First-principles data

Mn2CoGa (space group P4mm, #99) / mTASK / DOS within ~0.2 eV of E_F: 0.655 states/eV per atom / average Fermi velocity: 3.311 10⁵ m/s / electron spin polarization in an energy window around E_F: -55.48 % / largest atomic spin magnetic moment: 3.888 Bohr magnetons
LuSbBr6 (space group C2, #5) / PBEsol+D3(BJ) (remark: without LO-TO splitting) / highest phonon wavenumber at q = 0 (without LO–TO splitting): 204 1/cm
Cu5ZnAl2 (space group Cmmm, #65) / SevenNet-l3i5 (machine-learned potential) (remark: doubtful: it relaxed to a cell whose proportions differ from the given one's by over 8%) / atomic volume: 12.8 Å³/atom
Heusler Co2MnGa (space group Fm-3m), +3% uniaxial strain along [111] / MS-PBEl / DOS within ~0.2 eV of E_F: 0.603 states/eV per atom / average Fermi velocity: 2.258 10⁵ m/s / electron spin polarization in an energy window around E_F: 50.86 % / largest atomic spin magnetic moment: 2.840 Bohr magnetons / energy difference ΔE with respect to the unstrained lattice: 10.42 meV/atom / uniaxial stress σ (positive in tension): 9.687 GPa; vs measured: unstrained Co2MnGa (L21, Fm-3m): ordered moment 3 μB (for Mn)
Ruddlesden-Popper Sr2TiO4 (space group I4/mmm, #139), +0.5% isotropic strain within the (110) plane / SCAN+rVV10 / energy difference ΔE with respect to the unstrained lattice: 0.457 meV/atom / average in-plane stress (tensile positive): 1.388 GPa
Al3PSb2 (space group I-4m2, #119), under an applied pressure of 3 GPa / HSE06 / calculated band-gap energy: 1.50 eV
HfTiSe4 (space group P2/m, #10), under an applied pressure of 4 GPa / LDA / atomic volume: 20.1 Å³/atom
CrSe (space group P63/mmc) / r2SCAN (remark: not the ground state) / DOS within ~0.2 eV of E_F: 0.337 states/eV per atom / average Fermi velocity: 3.340 10⁵ m/s / electron spin polarization in an energy window around E_F: 99.60 % / largest atomic spin magnetic moment: 3.893 Bohr magnetons; vs measured: ordered moment 2.9 μB (powder, for Cr, in the basal plane, neutron diffraction)
HfPdAgZn (space group F-43m, #216) / PET-OMAD-S (machine-learned potential) / atomic volume: 16.3 Å³/atom
GaAl2PAs2 (space group P3m1, #156), +2.4% isotropic strain within the (0001) plane / HSE06 / calculated direct band gap: 1.888 eV / energy difference ΔE with respect to the unstrained lattice: 13.70 meV/atom / average in-plane stress (tensile positive): 4.040 GPa
c-Zr3N4 (space group I-43d), +2% biaxial strain in the (001) plane / Hartree-Fock (remark: without LO-TO splitting) / highest phonon wavenumber at q = 0 (without LO–TO splitting): 772 1/cm
RbSc2Cl7 (space group Cmmm, #65) / r2SCAN / longest Rb–X distance (X = first-shell neighbor): 3.466 Å
Ga3Al2AsSb4 (space group Imm2, #44), uniaxial strain ε = -0.75% along [010] / HSE06 / unit-cell edge length a: 4.285 Å / lattice constant b: 4.256 Å / unit cell dimension c: 30.36 Å / calculated density: 4.949 g cm⁻³ / avg. NN distance r_NN: 2.607 Å / shortest bond length from As to its first coordination sphere: 2.523 Å
YPt2Ag3 (space group Imm2, #44) / HSE06 / DOS within ~0.2 eV of E_F: 0.228 states/eV per atom
Mg3Pt2Au (space group P4/mmm, #123) / PET-OMat-S (machine-learned potential) / Voigt–Reuss–Hill shear modulus: 43.25 GPa / VRH-averaged elastic modulus E: 114.4 GPa / single-crystal elastic constant C11: 154.4 GPa / single-crystal elastic constant C12: 75.01 GPa / single-crystal elastic constant C13: 95.44 GPa / single-crystal elastic constant C33: 129.3 GPa
Y2OH4 (space group R-3m, #166) / HSE06 / calculated direct band gap: 2.031 eV / harmonic average of the effective mass of holes over crystal directions: 0.136 m₀ / Voigt–Reuss–Hill shear modulus: 65.16 GPa / VRH-averaged elastic modulus E: 163.2 GPa / single-crystal elastic constant C11: 227.3 GPa / single-crystal elastic constant C12: 92.06 GPa
KAg2PS4 (space group I-42m, #121) / PBEsol / calculated band-gap energy: 1.17 eV; vs measured: band gap 2.92 eV (powder, optical absorption edge)
ScZrRuRh (space group F-43m, #216) / PBEsol+DMFT / largest local d moment surviving at long times in the paramagnet: 0.030 Bohr magnetons / maximum instantaneous local moment of a d shell: 1.452 Bohr magnetons / quasiparticle mass renormalisation: 1.072
Cu2AgVTe4 (space group P-42m) / r2SCAN / transverse sound velocity v_t of the polycrystalline aggregate: 1.596 km s⁻¹ / θ_D^el: 174.4 K
Mg3Pb4S7 (space group R-3m, #166), +2.25% uniaxial deformation along [0001], cell otherwise fixed / HSE06 / calculated direct band gap: 1.531 eV
MgIrAgAl (space group F-43m, #216), constrained to the MgIrRhAl lattice / HSE06 / DOS within ~0.2 eV of E_F: 0.266 states/eV per atom / average Fermi velocity: 10.79 10⁵ m/s
Fe2As (space group P4/nmm, #129) / PBEsol / calculated band-gap energy: 0.00 eV; vs measured: band gap 0 eV (metallic, no gap)
Mg2PtZn (space group P6_3/mmc, #194) / HSE06 / atomic volume: 17.9 Å³/atom
GeSi7 (space group Cm) / PET-OMAD-S (machine-learned potential) / lowest zone-center optical phonon frequency (negative if imaginary): 86.27 1/cm
K2SiCl6 (space group Fm-3m) / PBEsol / atomic volume: 24.6 Å³/atom
YLu3Zr2P6 (space group Amm2, #38), +0.75% isotropic strain within the (010) plane / PBEsol (remark: without LO-TO splitting) / highest phonon wavenumber at q = 0 (without LO–TO splitting): 353 1/cm
MgCdCu2O4 (space group R3m) / PBEsol / DOS within ~0.2 eV of E_F: 0.610 states/eV per atom / electron spin polarization in an energy window around E_F: -20.52 % / largest atomic spin magnetic moment: 0.409 Bohr magnetons
Pd2Tl3 (space group P-3m1, #164), -0.8% isotropic strain within the (10-10) plane / optB88-vdW / DOS within ~0.2 eV of E_F: 0.305 states/eV per atom
CsRbH4P2 (space group Pm, #6) / r2SCAN / atomic volume: 24.9 Å³/atom
Hf2TaNb3N6 (space group R32, #155) / r2SCAN / formation energy per atom: -1.45 eV atom⁻¹
CdZn5S6 (space group Pmm2, #25) / PET-OMAD-S (machine-learned potential) / lattice thermal conductivity at room temperature, averaged over x, y and z: 14.62 W m⁻¹ K⁻¹ / isotopically pure lattice thermal conductivity κ_pure at room temperature, averaged over x, y and z: 15.80 W m⁻¹ K⁻¹
SrSc2Te4 (space group P2/m, #10) / PBEsol / Voigt–Reuss–Hill shear modulus: 21.10 GPa / VRH-averaged elastic modulus E: 52.82 GPa / highest phonon frequency at q = 0 for the cell used in the calculation: 246.9 1/cm / Poisson's ratio from the Hill-averaged bulk and shear moduli: 0.252 / polycrystalline P-wave velocity: 3.551 km s⁻¹ / transverse sound velocity v_t of the polycrystalline aggregate: 2.046 km s⁻¹